We ran DFT (PBE) on trigonal MoGaSi (0001) (P3212) (6.6 Å thick) and found that its surface energy per unit area is 1.96 J/m². When a (0001)-oriented film of indium (around 14 angstroms thick, outermost indium swapped out for germanium) is calculated with DFT (PBE) (remark: doubtful), the average DOS within approximately ±0.2 eV of the Fermi level is 0.516 states/eV per atom. We ran DFT (PBEsol) on orthorhombic Ga2AlNP2 (Imm2) and found that its wavenumber of the lowest-lying optical phonon at the Brillouin zone centre (negative if imaginary) is 89.52 cm^-1. We ran DFT (PBE) on NaCl-type neodymium monoxide and found that its total magnetic moment per atom is 1.82 μB per atom. We ran revPBE on rhombohedral CoNiSi4 (11-20) (R-3m) (5.7 Å thick) (remark: doubtful: it includes the strain energy of another functional's geometry) and found that its surface energy per unit area is 1.52 J/m². When NaNO2 (Imm2) is calculated with LAK, the theoretical band gap is 2.87 eV. In the lab, it shows an optical gap of 3.22 eV (77 K, optical absorption onset). When Ti_W in cubic tungsten (Im-3m) (1-in-32 replacement) is calculated with DFT (PBE), the energy of substitution is -0.77 eV. We ran DFT (PBEsol) on monoclinic Sn3SiO8 (C2/m) and found that its average nearest-neighbor distance around Sn (CN = 6) is 2.063 angstrom. When a (110) film of GaAs (about 8 Å thick, with Sb for the outermost As) is calculated with MS2, the IP is 4.56 eV. When AlGaP2 (P-4m2) is calculated with PET-MAD-S 1.6 (machine-learned potential), the Γ-point frequency of the computational cell's topmost phonon branch is 429.1 cm^-1 and the mixing energy relative to AlP and GaP in the F-43m structure is 1.361 meV/atom. We ran r2SCAN meta-GGA on orthorhombic Lu3Pt3InSn2 (Amm2) and found that its average nearest-neighbor distance around In (CN = 4) is 2.803 angstrom. When rhombohedral B2NP (11-20) (R3m) (4.4 Å thick) is calculated with DFT (PBE), the average nearest-neighbour interatomic distance is 1.616 angstrom, the slab thickness d between the centres of the outermost atoms is 3.624 angstrom and the min. internuclear distance is 1.452 angstrom.